Calculated properties

[PBE+D3] rhombohedral bismuth: atomic volume = 35.8 Å³ per atom; vs experiment: volume = 35.38 Å³/atom (diffraction)
[PET-OMat-S (machine-learned potential)] SnFe₂BaO₆ in P4/mmm, No. 123: atomic volume = 12.3 Å³ per atom
[PBEsol] NiCo₃Si₈ in Pmmm, No. 47: atomic volume = 12.6 Å³ per atom
[r²SCAN] SnGa₈GeO₁₆ in P-1, No. 2, ε_biax = -2% in the (010) plane: atomic volume = 11.1 Å³ per atom
[CHGNet 0.3.0+D3(BJ) (machine-learned potential)] Zr₂GeSiO₈ in P3, No. 143: atomic volume = 24.1 Å³ per atom
[PBE] beta-sodium bisulfate: atomic volume = 12.5 Å³ per atom
[PET-OMat-S (machine-learned potential)] PdAu₃Sb in P2/m, No. 10: atomic volume = 20.1 Å³ per atom
[PBE] zinc metasilicate in C2/m, No. 12, under 6 GPa: atomic volume = 9.6 Å³ per atom; vs experiment: ZnSiO3 (C2/c) at ambient pressure: volume = 11.05 Å³/atom (diffraction)
[PBE+D3(BJ)-ATM] Al₂GaInN₄ in P-6m2, No. 187, under 4 GPa: atomic volume = 11.4 Å³ per atom
[PET-OMat-S (machine-learned potential)] PZT 50/50 in P4/mmm, No. 123, under 9 GPa: atomic volume = 13.0 Å³ per atom
[MACE-MPA-0+D3(BJ) (machine-learned potential)] In₄Ba₅S₇Te₄ in Imm2, No. 44, ε_biax = +2% in the (001) plane: atomic volume = 32.1 Å³ per atom; vs experiment: unstrained In4Ba5S7Te4 (Imm2): volume = 31.43 Å³/atom (293 K, diffraction)
[PET-OMat-S (machine-learned potential)] K2LiVS4 in Fddd: atomic volume = 26.8 Å³ per atom